Simulation summary

CsGaOF$_{2}$ (Pbcm)
functional: r2SCAN
density ρ: 4.40 g/cm3
energy above the convex hull of competing phases: 91 meV/atom
cohesive energy per atom: 4.26 eV per atom

BaBe13 (P-6)
functional: r2SCAN
density ρ: 2.48 g/cm3
energy above the convex hull of competing phases: 59 meV/atom
cohesive energy per atom: 3.61 eV per atom
total DOS at the Fermi energy: 0.18 per eV per atom

CuMg$_{5}$O$_{6}$ (C2/m)
functional: HSE06
maximum local magnetic moment: 0.76 Bohr magnetons
net magnetization: 0.00 T
energy advantage of parallel spin alignment over the best alternative arrangement: -2 meV per magnetic atom

AcPbGe (Cmcm)
functional: r2SCAN
density ρ: 9.03 g/cm3
energy above the convex hull of competing phases: 42 meV/atom
cohesive energy per atom: 4.05 eV per atom
total DOS at the Fermi energy: 0.43 per eV per atom

GdAg$_{14}$Cd$_{6}$InSn$_{6}$Te$_{14}$Se$_{14}$ (P1)
functional: r²SCAN+rVV10
computed energy gap: 0.13 eV

cubic SrTiO$_{3}$ (Pm$\bar{3}$m)
functional: HSE06
volume per atom: 11.8 Å^3/atom
experiment: volume 11.85 Å³/atom (diffraction)

TaIr$_{3}$Pd$_{2}$ (P$\bar{3}$m1)
functional: r2SCAN
density ρ: 18.07 g/cm3
energy above the convex hull of competing phases: 54 meV/atom
cohesive energy per atom: 6.70 eV per atom
total DOS at the Fermi energy: 0.81 per eV per atom

Ni$_{5}$Sn (C2/m)
functional: r2SCAN
enthalpy of formation: -0.03 eV per atom